{"formula": "tantalum arsenide (TaAs)", "sg": "I41md", "case": "vanadium dopant on a Ta site, 1 in every 18 substituted", "xc": "DFT-r2SCAN", "lattice parameter a [angstrom]": 3.430, "cell parameter along the c axis [angstrom]": 11.74, "mean dopant–neighbour distance over the 6 closest atoms [angstrom]": 2.560, "lattice volume change on a per-atom basis [%]": -0.624}
{"formula": "ZnAu4Sr2Ge3", "sg": "P-4m2", "case": "neutral interstitial Ge, 30-atom simulation cell", "xc": "DFT-r2SCAN", "near-Fermi-level density of states (DOS, window half-width ≈ 0.4 eV) [states/eV per atom]": 0.344}
{"formula": "Ta5S8", "sg": "C2/m", "xc": "PET-MAD-S 1.6 (machine-learned potential)", "remark": "doubtful: it includes the strain energy of another functional's geometry", "heat of formation [eV atom⁻¹]": -1.23}
{"formula": "Rb2NaInF6", "sg": "Fm-3m", "case": "neutral Rb interstitial, 30-atom cell, from the pure elements", "xc": "SevenNet-0 (machine-learned potential)", "E_form [eV]": 1.06}
{"formula": "MnPt14Pd", "sg": "P4/mmm", "case": "neutral Pd-on-Pt antisite (site 2 of 5), 32-atom cell", "xc": "DFT-HSE06", "near-Fermi-level density of states (DOS, window half-width ≈ 0.4 eV) [states/eV per atom]": 0.655, "DOS spin polarization near E_F [%]": -33.37, "total magnetic moment per cell [μB]": 23.54, "largest local magnetic moment (spin contribution) [μB]": 4.349}
{"formula": "Bi2AuPd3Sb6", "sg": "R-3", "case": "Sn dopant on a Bi site, 1 in every 8 substituted", "xc": "DFT-PBEsol", "near-Fermi-level density of states (DOS, window half-width ≈ 0.4 eV) [states/eV per atom]": 0.407}
{"formula": "Pb2FeC6N6", "sg": "P-3", "case": "2D sheet, 1L", "xc": "r2SCAN+rVV10", "cleavage energy E_cl [J/m^2]": 0.69}
{"formula": "magnesium silicide (Mg2Si)", "sg": "P4/nmm", "xc": "DFT-HSE06", "calculated energy band gap [eV]": 0.00, "experiment": "Mg2Si (Fm-3m): band gap 0.77 eV (extrapolated to 0 K)"}
{"formula": "TaTiV2Si2", "sg": "P4mm", "xc": "PET-MAD-S 1.6 (machine-learned potential)", "average volume per atom [Å³ per atom]": 14.4}
{"formula": "Sr2YSbO6", "sg": "R-3", "case": "(11-20) surface, 8.8 Å film", "xc": "HLE16", "electron affinity (EA) [eV]": 4.16}
{"formula": "Ti2Nb3N5", "sg": "C2/m", "case": "(001) surface, 19.4 Å film", "xc": "DFT-r2SCAN", "average nearest-neighbor distance [angstrom]": 2.085, "geometric slab thickness excluding atomic radii [angstrom]": 18.54, "minimum distance between any two atoms [angstrom]": 1.908}
{"formula": "NiPt5P", "sg": "P4/mmm", "case": "Zn dopant on a Ni site, 1 in every 4 substituted", "xc": "DFT-PBEsol", "remark": "doubtful", "lattice parameter a [angstrom]": 3.862, "cell parameter along the c axis [angstrom]": 6.845, "mean dopant–neighbour distance over the 12 closest atoms [angstrom]": 2.767, "lattice volume change on a per-atom basis [%]": 0.698}
{"formula": "PbGeSi3", "sg": "Imm2", "xc": "DFT (LDA)", "near-Fermi-level density of states (DOS, window half-width ≈ 0.4 eV) [states/eV per atom]": 0.071}
{"formula": "Cd2MgS3", "sg": "P3m1", "case": "Bi dopant on a S site (site 1 of 6), 1 in every 18 substituted", "xc": "DFT-PBEsol", "substitution energy [eV]": 3.89}
{"formula": "AgAuLa2Mg4", "sg": "Amm2", "xc": "TM", "near-Fermi-level density of states (DOS, window half-width ≈ 0.2 eV) [states/eV per atom]": 0.637}
{"formula": "Ta3Cu2Al3", "sg": "P3m1", "case": "(11-20) surface, 4.4 Å film", "xc": "DFT-r2SCAN", "calculated energy band gap [eV]": 0.00}